{"compound": "orthorhombic Si2CN4", "space_group": "Aea2", "system": "(100) slab, t_film = 5.5 Å", "method": "PBE+D3", "calculated E_gap [eV]": 3.59}
{"compound": "orthorhombic SnBaGe2", "space_group": "Cmcm", "method": "GGA-PBE", "calculated E_gap [eV]": 0.00}
{"compound": "beta-Si3N4", "space_group": "P63/m", "system": "(0001) slab, t_film = 5.8 Å", "method": "PBE0@PBE", "calculated E_gap [eV]": 4.46, "lab value": "bulk Si3N4 (amorphous): band gap 5.0 eV (stoichiometric)"}
{"compound": "cubic GaB3As4", "space_group": "P-43m", "method": "HSE06@PBE", "calculated E_gap [eV]": 1.12}
{"compound": "rhombohedral ordered Al0.5Ga1.5O3", "space_group": "R3", "method": "GGA-PBE", "calculated E_gap [eV]": 3.00, "lab value": "Al0.5Ga1.5O3 (alloy, monoclinic beta, C2/m): band gap 5.15 eV (film, XPS energy loss onset)"}
{"compound": "orthorhombic Ga3PAs2", "space_group": "Imm2", "system": "(100) slab, t_film = 8.0 Å", "method": "PBE0@PBE", "calculated E_gap [eV]": 2.51}
{"compound": "tetragonal PbSnF4", "space_group": "P4/mmm", "method": "MS2", "calculated E_gap [eV]": 3.24, "lab value": "PbSnF4 (fluorite, Fm-3m): band gap 3.5 eV (quenched to room temperature)"}
{"compound": "orthorhombic HfWO4", "space_group": "Pmmm", "system": "(100) slab, t_film = 7.6 Å", "method": "optB86b-vdW", "calculated E_gap [eV]": 0.00}